Calculated properties

We ran PBE on the (100) surface of TiW (P21/m) (5.5 Å film) and found that its calculated bandgap is 0.00 eV.

When bismuth tribromide (C2/m) is calculated with PBEsol0, the calculated bandgap is 4.06 eV.

We ran vdW-DF-C09 on the (010) facet of MgAgN (Pnma) (3.6 Å thin film) and found that its calculated bandgap is 0.00 eV.

We ran RPBE on anti-Ruddlesden-Popper Ca4Sb2O and found that its calculated bandgap is 0.97 eV.

When the (11-20) facet of sodium bismuth sulfide (R-3m) (4.0 Å thin film) is calculated with HSE06@PBE, the calculated bandgap is 3.06 eV. As measured, NaBiS2 (alloy, Fm-3m) has a band gap of 1.4 eV (nanostructure, optical absorption).

We ran LDA on a two-dimensional structure of CdZnCl4 (P2/m) (thickness of 2 layers) and found that its calculated bandgap is 3.62 eV.

When antifluorite lithium selenide is calculated with PBE0@PBE, the calculated bandgap is 4.47 eV.

We ran HSE06+D3(BJ) on the (110) surface of rock-salt SrTe (Fm-3m) (4.7 Å film) and found that its calculated bandgap is 2.98 eV. In experiments on bulk SrTe (Fm-3m), the smallest direct gap is 3.6 eV (optical spectroscopy).

We ran PBE+D3(BJ) on W2Se3Te (Pmc21) and found that its calculated bandgap is 0.81 eV.

We ran r²SCAN+D3(BJ) on 1T-titanium diselenide and found that its calculated bandgap is 0.00 eV. Experiment gives it a band gap of 0.07 eV.

When a sheet of W2MoS5Se (Cm) (2 layers) is calculated with PBE+D3(BJ), the calculated bandgap is 1.22 eV.

When the (001) facet of open-framework silicon (Si24) (Cmcm) (film thickness: 12.8 Å, termination: H) is calculated with HSE06@PBE, the calculated bandgap is 1.15 eV. Measurements on bulk Si (Cmcm) find a band gap of 1.29 eV (powder, optical absorption edge).